Calculated properties

At the r²SCAN+rVV10 level, a two-dimensional structure of zirconium titanium sulfide ZrTi2S6 shows a harmonic average of the effective mass of holes over crystal directions of 0.188 mₑ. According to r²SCAN+D4, δ-MgB2H8 has a conduction-band effective mass of 0.60 mₑ. At the DFT (PBEsol) level, intermetallic Pt3Al (Pm-3m) (on the lattice of Pt3In) shows a single-crystal elastic constant C44 of 79.90 GPa, a ν (Hill average) of 0.303, a polycrystalline longitudinal elastic wave velocity vl of 3.923 km s⁻¹, a speed of sound (shear waves, polycrystal) of 2.084 km s⁻¹ and a θD from elastic constants of 275.6 K. At the PBE+D3(BJ) level, HfSnSSe3 (P3m1) (-1.5% biaxial strain in the (0001) plane) shows a volume of 23.8 A^3/atom. According to DFT (PBE), a two-dimensional structure of tungsten disulphide (WS2) (+2% uniaxial strain in its plane, at right angles to a shortest lattice vector, other dimensions held) has a calculated VBM–CBM gap of 1.81 eV. At the DFT (PBEsol) level, wurtzite lithium fluoride (+2% biaxial strain in the (0001) plane) shows a strain along the (0001) plane normal of -3.422 %. According to r2SCAN meta-GGA, C11b Ni2Ta (at 15 GPa) has a density of electronic states g(E) within roughly 0.2 eV on either side of the Fermi level of 0.384 states/eV per atom and an average vF of 4.632 10⁵ m/s. According to HSE06+D3(BJ), sulphur (S) (P3221) has a calculated VBM–CBM gap of 2.76 eV. Experiment gives S (Fddd) a band gap of 2.6 eV (300 K). According to HSEsol, MnSe (P63/mmc) has a calculated VBM–CBM gap of 1.51 eV. Experiment gives MnSe (NaCl type, Fm-3m) a band gap of 2.5 eV. According to SevenNet-l3i5 (machine-learned potential), Si4GeC3 (P-43m) (+1% uniaxial strain along [111], other dimensions held) has an elastic strain energy of 0.950 meV atom⁻¹ and a σ (uniaxial, tension positive) of 2.348 GPa. According to r2SCAN meta-GGA, HfZr3N4 (Pm-3m) has a density of electronic states g(E) within roughly 0.2 eV on either side of the Fermi level of 0.319 states/eV per atom, a Hill shear modulus of 163.2 GPa, a polycrystalline Young's modulus (Hill) of 407.8 GPa, a single-crystal elastic constant C11 of 585.5 GPa, a single-crystal elastic constant C12 of 113.7 GPa and a single-crystal elastic constant C44 of 127.1 GPa. According to PBE+D3(BJ), Ga4Se3S (P3m1) has a Hill shear modulus of 19.67 GPa, a polycrystalline Young's modulus (Hill) of 48.98 GPa, a single-crystal elastic constant C11 of 96.78 GPa, a single-crystal elastic constant C12 of 24.80 GPa and a single-crystal elastic constant C13 of 9.93 GPa. At the DFT (PBEsol) level, the scandium gallium yttrium nitride Sc2GaY3N6 (Cm) shows a calculated smallest valence-to-conduction band gap at the same k-point of 0.784 eV. At the DFT (PBE) level, the tungsten molybdenum nitride WMoN2 (Pnnm) (+1.6% biaxial strain in the (001) plane) shows a unit-cell parameter a of 5.029 Å, a lattice constant b of 5.841 Å, a lattice parameter c of 2.822 Å, a volumetric mass density of 12.33 g cm⁻³, an average nearest-neighbor distance ⟨dNN⟩ of 2.201 Å and a shortest Mo–X distance (X in the first shell) of 2.205 Å. According to DFT (PBEsol), δ-tungsten mononitride (P-6m2) has a volume of 10.1 A^3/atom. Measurements on it find a volume of 10.23 Å³/atom (diffraction). According to HSE06@PBE, anti-Ruddlesden-Popper Ca4Sb2O (I4/mmm) has a calculated smallest valence-to-conduction band gap at the same k-point of 2.002 eV. At the DFT (PBEsol) level, the titanium molybdenum carbide TiMoC (P3m1) shows a product of resistivity and electron mean free path in the ab plane of 19.55 10⁻¹⁶ Ω m² and an out-of-plane (c-axis) ρλ product of 18.05 10⁻¹⁶ Ω m². At the DFT (PBEsol) level, the manganese cobalt boride MnCoB2 (Pmn21) shows a magnetization M of 0.47 μB per atom. When Co0.5Mn0.5B (alloy, Pnma) is measured, the saturation moment per atom is 0.4245 μB (VSM). According to WC, α-quartz germania (P3221) has a calculated smallest valence-to-conduction band gap at the same k-point of 3.446 eV. In the lab, it shows a band gap of 6.6 eV (hexagonal, quartz type). At the HSE06@PBE level, orthorhombic BaCl2 (Pnma) (+1.5% biaxial strain in the (100) plane, other dimensions held) shows a calculated VBM–CBM gap of 6.43 eV. According to HSE06@PBE, cesium silver indium chloride double perovskite has a calculated smallest valence-to-conduction band gap at the same k-point of 2.257 eV. According to WC+SOC, L12 PdCu3 (Pm-3m) (-1% biaxial strain in the (001) plane) (remark: doubtful) has an average vF of 6.935 10⁵ m/s. At the HSE06@PBE level, BiSbS3 (Cc) shows a calculated VBM–CBM gap of 2.02 eV. At the BLYP level, cubic PTO shows a volume of 12.9 A^3/atom. Experimentally, PbTiO3 (P4mm) has a volume of 12.66 Å³/atom (90 K, diffraction).